Rb2Zr3OF12 (R-3m): calculated and measured properties

### Lattice constant a
| source | value | notes |
|---|---|---|
| expt. | 7.719 Å | diffraction |
| PBEsol | 7.717 Å | calculated |

### Volume
| source | value | notes |
|---|---|---|
| expt. | 14.16 Å³/atom | diffraction |
| r2SCAN | 14.33 Å³/atom | calculated |

### Lattice constant c
| source | value | notes |
|---|---|---|
| expt. | 29.63 Å | diffraction |
| PBEsol | 29.77 Å | calculated |